Computed values

- C15 ZrZn₂ (space group Fd-3m), neutral V_Zr, in the zinc-rich limit, using a cell of 24 atoms: PBE ΔE_f 0.8 eV
- CuO (space group P4₂/mmc), (101) face, 7.6 Å thick: PBE+D3(BJ) DOS within ~0.2 eV of E_F 0.672 states/eV per atom
- BaTe, slab model of the (110) surface, thickness: approx. 10 Å: PBE0@PBE CBM depth below vacuum 1.9 eV
- MgI₂O₆ (space group P3), neutral Iᵢ, supercell of 27 atoms: PBE+D3(BJ) maximum atomic displacement in the host lattice 2.160 angstrom
- Fe3Cu3Al2 (space group R-3m): EAM (force field) K_0 129 GPa
- HfTiIr2Si4 (space group Pm), Zn substituting for Si (site 4 of 4), under +2% of biaxial strain in the (001) plane (on the ordered crystal's own axes), 25% Zn: LDA DOS within ~0.4 eV of E_F 0.423 states/eV per atom
- MnAu₄ (space group I4/m), (110) face, 9.1 Å thick: r²SCAN (remark: doubtful: it includes the strain energy of another functional's geometry) surface energy σ 1.2 J/m2
- β-Si₃N₄, neutral Liᵢ, in the silicon-rich limit, using a cell of 42 atoms: PET-OMat-S+D3(BJ) (machine-learned potential) ΔE_f -0.6 eV
- Na₃HfF₈ (space group Cmcm), neutral V_F (next to 2 F and 4 Na), supercell of 24 atoms: PBE total spin moment per cell 1 μB, largest local magnetic moment (spin contribution) 0.473 μB
- Sn₂Pb₆Se₅Te₃ (space group Pm): PBEsol mean atomic volume 30 Å³/atom
- AgNiAl (space group I4mm), Zn_Ni, 1 out of 9: PBE ΔE_sub 0.6 eV
- BN (space group Fmm2), two-dimensional (2D) nanosheet, 4-layer stack: r²SCAN effective mass of electrons 0.41 mₑ
- Ag₄BrCl₃ (space group Pm-3m): PET-OMAD-S (machine-learned potential) G_Hill 8.74 GPa, VRH Young's modulus 24.91 GPa, formation energy referenced to the Fm-3m phases of AgBr and AgCl 4.519 meV per atom, ν (Hill average) 0.425, longitudinal sound velocity v_l (polycrystalline) 3.298 km/s, transverse wave speed c_T in a polycrystalline solid 1.194 km/s
- Cu₂GaAlO₄ (space group P-3m1), -3% biaxial strain in the (0001) plane: mBJ computed maximum gap around the Fermi energy 1.784 eV, computed occupied-unoccupied gap 1.784 eV [lab value: unstrained CuAl0.5Ga0.5O2 (alloy, R-3m): band gap = 2.84 eV (optical absorption)]
- Ta₅NbC₃N₃ (space group Amm2): r²SCAN ΔE_f -0.9 eV/atom
- Ti₃NbCN₃ (space group R3m), Mn_Ti (site 1 of 3), 1 out of 12: PBEsol DOS within ~0.4 eV of E_F 0.427 states/eV per atom, spin polarization near E_F 10.40 %
- 4H-SnS2 (space group P63mc), sheet, 1 layer: LDA CBM depth below vacuum 5.8 eV [lab value: SnS2 (P-3m1): electron affinity = 4.2 eV]
- Ba₂SrCdFe₂O₆ (space group C2/m): PBE mean atomic volume 16 Å³/atom
- Li₃BN₂ (space group P4₂/mnm): r²SCAN computed maximum gap around the Fermi energy 4.030 eV, computed occupied-unoccupied gap 4.030 eV
- MgZnSe₂ (space group R-3m), Li_Zn, 1 out of 7: r²SCAN unit-cell edge length a 3.816 angstrom, unit cell dimension c 18.73 angstrom, average bond length at the dopant site (6 nearest neighbors) 2.744 angstrom, change in average atomic volume 0.256 %
- MnHfO₃ (space group R3c), neutral Cuᵢ, supercell of 40 atoms: r²SCAN computed occupied-unoccupied gap 0.756 eV
- Sn₃S₂Se₄ (space group Cm), two-dimensional (2D) nanosheet, 2-layer stack: PBE+D3(BJ) average nearest-neighbor distance 2.651 angstrom, geometric thickness (center to center of the outermost atoms) 9.209 angstrom, average layer spacing d_avg 5.971 angstrom
- InMnO₃ (space group P6₃/mmc), neutral In_Mn, supercell of 30 atoms: PBE (remark: not the ground state) DOS within ~0.4 eV of E_F 0.130 states/eV per atom, spin polarization near E_F 27.94 %, total spin moment per cell 19.29 μB, largest local magnetic moment (spin contribution) 3.507 μB
- HfTiN₂ (space group P4/mmm), neutral V_Ti, biaxial ε_∥ = +2% on (001), 32 atoms/cell: PBE DOS within ~0.4 eV of E_F 0.397 states/eV per atom